Task: estimate the DFT (LDA) result for YGaN2 [I41/amd].
Answer: volume 12.0 Å³ per atom

Q: What does MACE-MPA-0 (machine-learned potential) give for AlTa3C2 MAX phase (biaxially strained by +1.2% in the (0001) plane)?
A: The volume is 13.3 Å³ per atom.
Experiment gives unstrained AlTa3C2 (P63/mmc) a volume of 13.18 Å³/atom (293 K, diffraction).

Task: estimate the DFT (PBEsol) result for CrLiS2 [C2/m] (biaxially strained by +0.8% in the (001) plane).
Answer: volume 15.1 Å³ per atom
Experiment gives unstrained CrLiS2 (P-3m1) a volume of 15.57 Å³/atom (diffraction).

Q: What does DFT (LDA) give for WTaS4 [P-6m2] (biaxially strained by +1.5% in the (0001) plane)?
A: The volume is 17.9 Å³ per atom.